DFT results

Compound; Space group; System; Functional; Remark; Result; experimental value
InAl3O6; Cm; -; DFT-PBEsol; doubtful: it includes the strain energy of another functional's geometry; E_form -2.66 eV atom⁻¹; -
Mo3NbO8; P2/m; -; DFT-PBE; -; volume per atom 11.8 Å^3/atom; -
rhombohedral GaP; R-3m, #166; +1% biaxial strain in the (11-20) plane; GFN1-xTB (tight binding); -; "strain energy Es 1.959 meV/atom; mean in-plane stress (negative in compression) 1.315 GPa"; -
trigonal ordered W0.25Mo0.75S0.25Se1.75; P3m1, #156; -; PET-MAD-S 1.6 (machine-learned potential); doubtful: it includes the strain energy of another functional's geometry; E_form -0.72 eV atom⁻¹; -
monoclinic HfSnS2Se2; Pm, #6; at 3 GPa; PBE+D3(BJ); -; volume per atom 22.1 Å^3/atom; -
monoclinic HfSi5N8; Pm, #6; -; vdW-DF-cx; -; harmonic mean of the directional hole effective masses 1.184 m₀; -
ζ-FeZn13; -; -0.8% biaxial strain in the (001) plane; DFT-PBEsol; -; "DOS near EF (about ±0.4 eV) 0.285 states/eV per atom; mean in-plane stress (negative in compression) -1.574 GPa"; -
monoclinic CdCrV3O10; C2/m, #12; -; PBE+U; -; volume per atom 15.5 Å^3/atom; -
hexagonal ZnTe; P63mc, #186; -; DFT-PBE; -; calculated band gap 1.39 eV; ZnTe (P63mc): band gap = 2.3 eV (nanostructure, micro-photoluminescence of single nanowires at room temperature)
orthorhombic ordered InP0.5As0.5; Pmn21, #31; -0.5% uniaxial strain along [100]; DFT-PBE; -; volume per atom 27.8 Å^3/atom; -
TiSe2; -; two-dimensional crystal; DFT-PBEsol; -; "DOS near EF (about ±0.2 eV) 0.310 states/eV per atom; in-plane ⟨Y2D⟩ 61.53 N/m"; -
orthorhombic Zr4Cu4HgGe; Cmmm, #65; -; rVV10; -; DOS near EF (about ±0.2 eV) 0.768 states/eV per atom; -